When Sc2TiBe3 in #194 is calculated with r²SCAN, the average volume per atom is 14.8 Å³/atom. When A15 Ti3Pt is calculated with GGA-PBE, the calculated band gap is 0.00 eV. In the lab, Ti3Pt (Pm-3n) shows a band gap of 0 eV (a metal, no gap). When FeRhO4 in #109 is calculated with r2SCAN+U, the magnetic moment per atom is 0.50 μ_B/atom. We ran r2SCAN+U on lanthanum vanadium trioxide in #140 and found that its formation energy per atom is -3.26 eV per atom. We ran r²SCAN on Cs2RbAs in #216 and found that its magnetic moment per atom is 0.00 μ_B/atom. When SrCuSF in #129 (gap: HSE06, wavelength: 589, thickness: 500) is calculated with an independent-particle absorption spectrum (r2SCAN+rVV10, shifted to HSE06's gap), the calculated optical absorption edge minus bandgap is 0.06 eV, the polarization anisotropy of the absorption onset is 0.73 eV, the abs. coeff. (589 nm) is 0.00 per μm, the maximum theoretical power conversion efficiency (PCE) of a solar absorber layer 500 nm thick is 4.2 %, the refractive index at 589 nm is 2.31 and the birefringence at 589 nm is 0.155. We ran r2SCAN+D4 on sulfur monobromide in #41 and found that its average volume per atom is 29.6 Å³/atom. As measured, S2Br2 (Aea2) has a volume of 30.02 Å³/atom (diffraction). When beta-manganese(II) pyrovanadate is calculated with HSE06, the E_g (HSE06) is 2.18 eV. Experimentally, Mn2V2O7 (C2/m) has a band gap of 1.75 eV (beta, monoclinic thortveitite-like, powder, UV-vis diffuse reflectance). We ran r²SCAN on SrGaSi in #187 and found that its average volume per atom is 23.9 Å³/atom. We ran r2SCAN+rVV10 on MgAl2O3(TeO3) in #148 and found that its modulus of rigidity is 42 GPa and its Young's modulus is 106 GPa. We ran HSE06 on Ag2ZnGeTe4 in #121 and found that its calculated band gap is 0.34 eV. When BaPt3Se4 in Pm-3n (no spin) is calculated with r²SCAN, the formation energy per atom is -0.72 eV per atom.